Calculated properties

crystal; symmetry; functional; volume [Å³/atom]; experimental value
monoclinic Ba2Zn3In; Cm; DFT-r2SCAN; 27; -
rhombohedral RbCrS2; R-3m; r²SCAN+rVV10; 21; -
tetragonal CaAu5In; I-4m2; DFT-r2SCAN; 20; -
CsB2F7; P21212; DFT-PBE; 18; -
tetragonal Sr2LuNbO6; I4/m; DFT-r2SCAN; 14; -
tetragonal TlFeMoF6; I-4m2; r²SCAN+U; 16; -
NbOsSb; F-43m; r²SCAN+rVV10; 20; -
rhombohedral ordered Sr0.75Ca0.25Si2; R32; DFT-r2SCAN; 23; -
tetragonal Li2SrTiO4; I-4; r²SCANh; 13; -
orthorhombic LaSbOSe2; Pmn21; DFT-r2SCAN; 25; -
tetragonal ordered LiI0.5Br0.5; I-42d; r²SCAN+rVV10; 28; -
tetragonal La3WN5; I4/mcm; r²SCAN+rVV10; 16; -
BaMoF6; Fm-3m; r²SCAN+U; 24; -
monoclinic Ge5O3(BO3)2Te4; C2; DFT-PBE; 37; -
trigonal NaLa2PS2; P-3m1; DFT-r2SCAN; 26; -
monoclinic Te8Se; C2; r²SCAN+rVV10; 33; -
hexagonal SrAlSi; P-6m2; DFT-r2SCAN; 25; -
rhombohedral BeB2O4; R-3; DFT-r2SCAN; 7; -
monoclinic Tl2Hg3Ge2Te8; C2; r²SCAN+rVV10; 34; -
orthorhombic Ba2CdAs2; Ibam; DFT-r2SCAN; 33; Ba2CdAs2 (Cmc21): volume 32.18 Å³/atom (150 K, diffraction)
B2 YIn; Pm-3m; DFT-r2SCAN; 26; volume 27.65 Å³/atom (diffraction)
rhombohedral Ba3Ge15Si8; R3c; DFT-r2SCAN; 23; -
hexagonal LiHgAs; P63mc; DFT-r2SCAN; 21; -
tetragonal RbBa2Ta3O10; P4/mmm; DFT-r2SCAN; 15; -
monoclinic CaO2; C2/c; DFT-r2SCAN; 12; -
monoclinic CdAu(CN)3; P21/m; DFT-r2SCAN; 18; -
triclinic P4S5I2; P1; r²SCAN+D4; 30; -
B2 ScRu; Pm-3m; DFT-r2SCAN; 16; volume 16.43 Å³/atom (diffraction)
DyWO4Cl; C2/m; r²SCAN+rVV10; 17; -
rhombohedral RaPbF6; R-3m; DFT-r2SCAN; 17; -
trigonal TiVSn; P-3m1; DFT-r2SCAN; 18; -
HoHBr2; P63/mmc; rev-vdW-DF2; 22; -